1. Cs$_2$SnGeCl$_6$ in P4/mmm: MACE-MPA-0 (machine-learned potential) atomic volume 33 Å3/atom
2. fluorite-type BaF$_2$, uniaxial strain ε = +1.6% along [111]: DFT-PBE (remark: doubtful) atomic volume 20 Å3/atom; vs measured: unstrained BaF2 (Fm-3m): volume = 19.86 Å³/atom (diffraction)
3. Ca2TiReO6 in Fm-3m: DFT-PBE atomic volume 12 Å3/atom
4. PtLi$_3$Sn$_4$ in P2/m: DFT-PBEsol atomic volume 21 Å3/atom
5. La2ScAlO6 in P-6m2: DFT-r2SCAN formation energy -3.6 eV per atom
6. TaVMoO8 in Cm, +2% uniaxial strain along [001]: DFT-r2SCAN average electron effective mass 1.30 m_0
7. W$_4$MoN$_5$ in P$\bar{6}$m2: LDA (VWN) average DOS within approximately ±0.2 eV of the Fermi level 0.535 states/eV per atom
8. YRe$_2$SiC in Cmcm, uniaxial strain ε = +1.5% along [001]: vdW-DF-cx calculated E$_{gap}$ 0.0 eV
9. IrNiSi$_4$ in R$\bar{3}$m: PET-OMat-S (machine-learned potential) compression modulus 157 GPa
10. CaFCl in P4/nmm, +0.75% (001) biaxial strain: DFT-PBE (remark: doubtful) directional harmonic mean hole mass ⟨1/m$_h$*⟩⁻¹ 1.609 m_0
11. InAl$_4$N$_5$ in R3m: DFT-PBEsol (remark: without LO-TO splitting) highest-frequency Γ mode without LO–TO splitting 840 cm⁻¹
12. InGa$_2$AlS$_6$ in R3: DFT-PBE calculated E$_{gap}$ 1.1 eV
13. TiOF$_2$ in P4/mmm: DFT (LDA) cell length a 3.856 Å, c-axis length 3.645 Å, density 3.121 g/cm3, mean nearest-neighbour (NN) spacing 1.875 Å; vs measured: TiOF2 (cubic, Pm-3m): density = 3.09 g/cm³ (X-ray diffraction)
14. ReO3-type WO$_3$, +3% (001) biaxial strain: DFT-PBEsol (remark: without LO-TO splitting) highest-frequency Γ mode without LO–TO splitting 571 cm⁻¹
15. La$_2$FeAlO$_6$ in C2/m: DFT-PBE magnetic moment 0.5 μ_B/atom
16. Li4HgGeO4 in C2/m, at 3 GPa: DFT-PBEsol average DOS within approximately ±0.2 eV of the Fermi level 0.158 states/eV per atom